formula  space group  system  method  remark  result  measured
InBiTe2  R3m, rhombohedral  -  DFT-r2SCAN  -  hole mass (harmonic mean over directions) 0.249 m_e  -
MgSrNF  R3m, rhombohedral  -  DFT-PBEsol  -  calculated band gap 1.3 eV  -
Sr3CaO4  Pm-3m, cubic  -  DFT-r2SCAN  -  formation energy -3.0 eV per atom  -
Ti6Rh2Mn3Co  I4mm, tetragonal  -  MACE-MPA-0 (machine-learned potential)  -  volume 14 Å³ per atom  -
SnSi3  Pmmn, orthorhombic  constrained to the GeSi3 lattice  DFT-HSE06  without LO-TO splitting  highest zone-center phonon frequency 577 cm⁻¹  -
LaCuS2  P3m1, trigonal  sheared by +1.5% between the [0001] and [1-100] axes  HISS  -  calculated smallest direct gap 3.473 eV; energy relative to the unstrained cell 0.307 meV/atom; shear stress 0.291 GPa  -
anatase-type ZrO2  -  +2.4% (110) biaxial strain, out-of-plane dimension fixed  DFT-r2SCAN  -  mean distance to the nearest neighbour 2.106 Å; shortest distance from O to its first shell of neighbours 2.106 Å; longest distance from O to its first shell of neighbours 2.185 Å  -
Ca6ZrSe8  Fm-3m  at 4 GPa  PBEsol0  -  calculated band gap 2.9 eV  -
Pt4Cu3  R3, rhombohedral  -  DFT-r2SCAN  -  lowest optical phonon at the zone centre (negative if imaginary) 89.80 cm⁻¹  -
GeSn2S2Se4  P3m1, trigonal  -  rVV10  -  elastic constant C44 8.34 GPa; Poisson's ratio (Hill average) 0.301  -
tetragonal zircon BiVO4  I4_1/amd, tetragonal  ε_biax = +2.25% in the (001) plane  DFT-HSE06  -  lattice constant a 7.475 Å; lattice constant c 6.328 Å; density 6.084 g/cm³; mean distance to the nearest neighbour 1.832 Å; shortest distance from V to its first shell of neighbours 1.705 Å; longest distance from V to its first shell of neighbours 1.705 Å  unstrained BiVO4 (I41/amd): a = 7.305, c = 6.463 Å (300 K, synchrotron powder XRD); unstrained BiVO4 (dreyerite, I41/amd): density 6.25 g/cm³ (X-ray)
Au3In  Pmmn  -0.75% biaxial strain in the (001) plane  DFT-PBEsol  -  density of states within about 0.2 eV of the Fermi level 0.295 states/eV per atom; energy relative to the unstrained cell 1.068 meV/atom; mean in-plane stress, positive in tension -1.314 GPa  -
MgGaScSe2Te2  C2, monoclinic  -  DFT-r2SCAN  -  mean electron effective mass 0.56 electron masses  -
La2RuLi3  R-3m, rhombohedral  -  DFT-PBEsol  -  formation energy 0.0 eV per atom  -
SiGe3  R3m, rhombohedral  ε_biax = -1.5% in the (0001) plane  Tersoff (force field)  -  volume 21 Å³ per atom  -
chalcostibite CuSbS2  -  ε_biax = -0.5% in the (001) plane  DFT-r2SCAN  -  longest distance from Cu to its first shell of neighbours 2.303 Å; strain normal to the (001) plane 0.440 %  -